DFT results

tetragonal SnS2 (space group I-42d) | LDA | static dielectric constant 12.2; vs experimental value: SnS2 (P-3m1): static permittivity 6.2 (along c)
rutile WO2 (space group P42/mnm) | WC | density of states within about 0.2 eV of the Fermi level 0.244 states/eV per atom
tetragonal TaTe4 (space group P4/mcc), (001)-plane biaxial strain: -3.6% | PBEsol | calculated band gap 0.00 eV; vs experimental value: unstrained TaTe4 (P4/mcc): band gap 0 eV (metallic, no gap)
orthorhombic In6P5As (space group C222), (001)-plane biaxial strain: -0.8% | GFN1-xTB (tight binding) | lowest optical phonon at the zone centre (negative if imaginary) 42.78 cm⁻¹
rhombohedral GeS (space group R3m) | PBE | elastic constant C33 36.80 GPa | elastic constant C44 36.29 GPa | Poisson's ratio (Hill average) 0.213 | longitudinal speed of sound in a polycrystal 4.299 km/s | transverse speed of sound in a polycrystal 2.595 km/s | elastic Debye temperature 309.4 K
ZnSn2O3, freestanding sheet | HSE06 | calculated smallest direct gap 3.111 eV
wurtzite Si0.5Ge0.5 (space group P6_3mc), (0001)-plane biaxial strain: +3.6% | GFN1-xTB (tight binding) (remark: without LO-TO splitting) | highest zone-center phonon 313 cm⁻¹; vs experimental value: Si0.5Ge0.5 (diamond-type random alloy, Fd-3m): highest zone-centre phonon 490 cm⁻¹ (film, 300 K, Raman scattering)
tetragonal Ca2TiVO6 (space group P4/mmm) | HSE06 (remark: doubtful) | magnetic moment 0.10 μB per atom
LiBiBr4, freestanding sheet, -0.5% in-plane biaxial strain | LDA | electron affinity 4.89 eV
monoclinic SnPtS4 (space group P2/m) | PBE+D3(BJ) | hole mass (harmonic mean over directions) 0.495 m_e
baddeleyite-type TiO2 (space group P21/c), +1.5% shear strain between [001] and [010] | PBE | energy relative to the unstrained cell 0.313 meV/atom | shear stress 0.664 GPa
monoclinic YAl3O6 (space group C2/m), (001)-plane biaxial strain: -1.2% | r²SCAN | longest distance from Y to its first shell of neighbours 2.349 Å | strain normal to the (001) plane 0.833 %
trirutile-type Al2TeO6 | PBE | density 5.143 g/cm³ | lattice constant a 4.508 Å | lattice constant c 8.821 Å | mean distance from the Al site to its 6 nearest neighbours 1.922 Å
cubic ScPb2SbO6 (space group Fm-3m) | AM05 | electron effective mass 0.29 electron masses
tetragonal Hf4CrN5 (space group I4/m) | PBEsol | lattice constant a 6.986 Å | lattice constant c 4.460 Å | density 12.76 g/cm³ | mean distance to the nearest neighbour 2.176 Å | shortest distance from Hf to its first shell of neighbours 2.169 Å | longest distance from Hf to its first shell of neighbours 2.275 Å
hexagonal Ti5Ge3 (space group P6_3/mcm), uniaxial strain ε = -3% along [0001] | SevenNet-0 (machine-learned potential) | energy relative to the unstrained cell 6.334 meV/atom | uniaxial stress, positive in tension -4.167 GPa